Benchmark for Sr4Sn2Se9 (Pbam)

Density: calculated: r²SCAN+rVV10 5.18 g/cm³ | expt.: 5.2 g/cm³ (orthorhombic, 200 K, calculated from X-ray cell)
Volume: calculated: r²SCAN+rVV10 27.73 Å³/atom | expt.: 27.64 Å³/atom (293 K, diffraction)